First-principles data

formula	symmetry	case	functional	remark	result	experimental value
Ag4Au5Zn	P2/m	uniaxial [100] strain of -0.5%	DFT-PBEsol	-	V/N 16.5 Å³ per atom	-
Mg3SnSe2Te2	R3m	-	DFT-PBEsol	doubtful: the gap is so narrow that the bands may be inverted	electron band mass 0.23 m₀	-
C14 TaCo2	P63/mmc	-	DFT-PBEsol	-	V/N 12.2 Å³ per atom	TaCo2 (Fd-3m): volume = 12.59 Å³/atom (diffraction)
Sn3Te4	R-3m	-	DFT-r2SCAN	-	density of states within about 0.2 eV of the Fermi energy 0.193 states/eV per atom	-
Pt4Au2InGa	P4/mmm	-	DFT (LDA)	doubtful: it includes the strain energy of another functional's geometry	E_form -0.28 eV per atom	-
SrCuIn3	I4mm	-	HSEsol	-	calculated band gap Eg 0.00 eV	-
Cs2ZnSi	Cmcm	-	BEEF-vdW	-	V/N 40.5 Å³ per atom	-
Y2Al3Si2	C2/m	(100) biaxial strain, ε = -3.6%	DFT (LDA)	-	density of states within about 0.2 eV of the Fermi energy 0.298 states/eV per atom	-
C4H16Cl6N2Pt	Immm	P = 8 GPa	HSE06+D3	-	largest C–ligand distance in the first coordination shell 1.083 Å; volume change -28.08 %	-
Hf2Pt2S3Se5	P3m1	uniaxial [1-100] strain of -2%	rev-vdW-DF2	-	V/N 22.1 Å³ per atom	-
Ta2SnS6	P-1	-	rVV10	-	E_form -0.91 eV per atom	-
MgCd2ZnTe4	P-42m	-	HSEsol	-	V/N 32.1 Å³ per atom	-
GaAl3BP5	R3m	(10-10) biaxial strain, ε = +0.5%	PET-MAD-S 1.6 (machine-learned potential)	-	V/N 18.9 Å³ per atom	-
Ag2MnGeSe4	I-42m	-	PET-OMat-S (machine-learned potential)	-	min. optical phonon freq. at Γ (imag. as negative) 39.81 cm⁻¹	-
Pd3Co7	C2/m	-	optPBE-vdW	-	density of states within about 0.2 eV of the Fermi energy 1.038 states/eV per atom; spin polarisation near the Fermi level -73.51 %; largest local spin magnetic moment μ_spin 1.751 Bohr magnetons	-
Ni3PdPt4Bi8	P-3m1	-	DFT-PBEsol	-	density of states within about 0.4 eV of the Fermi energy 0.538 states/eV per atom	-